Calculated properties

According to DFT (r2SCAN), TeSeO4 (C222_1, orthorhombic) has a cell volume per atom of 14.4 Å³ per atom. Measurements on TeSeO4 (P1) find a volume of 15.14 Å³/atom (diffraction).

At the PET-OMAD-S (machine-learned potential) level, Ti3MoGa2 (Cmmm, orthorhombic) shows a cell volume per atom of 15.2 Å³ per atom.